Computed values

* LaAu4Ag2 (I4/mmm): DFT (PBEsol) elastic stiffness constant C33 197.6 GPa, elastic stiffness constant C44 20.70 GPa, Poisson's ratio (Voigt–Reuss–Hill average) 0.390
* SbPS (P1, No. 1): HSE06+D3 a-axis length 4.538 Å, lattice parameter b 6.012 Å, cell length c 6.722 Å, calculated density 3.830 g/cc, average nearest-neighbour interatomic distance 2.240 Å, average nearest-neighbor distance around Sb (CN = 2) 2.514 Å
* AgZn2GaSe4 (I-42m, No. 121): DFT (r2SCAN) a-axis length 5.826 Å, cell length c 11.20 Å [experiment: a = 5.724, c = 11.337 Å (polycrystal, powder X-ray diffraction)]
* Rb2TeBr4I2 (I4/m, No. 87): DFT (PBEsol) (remark: without LO-TO splitting) highest Γ-point phonon frequency 184 cm^-1